{"formula": "(SOCl2)(Cl2)", "sg": "Cm, no. 8", "xc": "r²SCAN+D4", "total magnetic moment per atom [μB per atom]": 0.0}
{"formula": "FeIn2F4", "sg": "I4/mmm, no. 139", "xc": "r²SCAN+U", "total magnetic moment per atom [μB per atom]": 0.0}
{"formula": "Ba2YMoO6", "sg": "Immm, no. 71", "xc": "r²SCAN+U", "largest atom-resolved magnetic moment [Bohr magnetons]": 0.53, "μ_0M_s [T]": 0.00}
{"formula": "CaB6", "sg": "Pm-3m", "case": "no spin", "xc": "r2SCAN", "incompressibility [GPa]": 155, "measured": "CaB6 (Pm-3m): bulk modulus 170 GPa (powder, synchrotron XRD in a diamond anvil cell at room temperature)"}